Simulation summary

Compound, Symmetry, Case, Method, Mean atomic volume [A^3/atom], expt.
2H-AlN, -, +3% biaxial strain in the (0001) plane, DFT (PBEsol), 11, unstrained AlN (P63mc): volume 10.43 Å³/atom (diffraction)
Hf2Ge, I4/mcm, -, DFT (PBEsol), 19, -